[SevenNet-l3i5 (machine-learned potential)] triclinic NaNbOH3 (space group P-1, #2) (remark: doubtful: it relaxed to a cell whose proportions differ from the given one's by over 8%; without LO-TO splitting): highest optical phonon frequency at Γ = 1797 cm^-1
[Stillinger-Weber (force field)] cubic ordered CdTe0.75Se0.25 (space group P-43m, #215), (111) biaxial strain, ε = -1.5% (remark: without LO-TO splitting): highest optical phonon frequency at Γ = 232 cm^-1
[rigid-ion Morse (force field)] Mg2SnGeO6 (space group R3) (remark: without LO-TO splitting): highest optical phonon frequency at Γ = 805 cm^-1
[DFT-PBE] orthorhombic FeCoPtNi (space group Pmmm, #47) (remark: without LO-TO splitting): highest optical phonon frequency at Γ = 236 cm^-1
[DFT-r2SCAN] rock-salt lanthanum antimonide (space group Fm-3m, #225) (remark: without LO-TO splitting): highest optical phonon frequency at Γ = 122 cm^-1
[PET-OMat-S+D3(BJ) (machine-learned potential)] tetragonal silicon disulfide (space group I-42d, #122) (remark: without LO-TO splitting): highest optical phonon frequency at Γ = 543 cm^-1; vs measured: SiS2 (bulk chain structure of edge-sharing tetrahedra, Ibam): highest zone-centre phonon = 630 cm⁻¹ (Raman)
[DFT-PBE] orthorhombic Al2B3N4P (space group Imm2, #44), shear strain of +1.12% between the [001] and [100] directions (remark: without LO-TO splitting): highest optical phonon frequency at Γ = 995 cm^-1
[DFT-PBE] trigonal copper gallium sulfide (space group P3m1, #156) (remark: without LO-TO splitting): highest optical phonon frequency at Γ = 362 cm^-1; vs measured: CuGaS2 (chalcopyrite, I-42d): highest zone-centre phonon = 372 cm⁻¹ (Raman spectroscopy)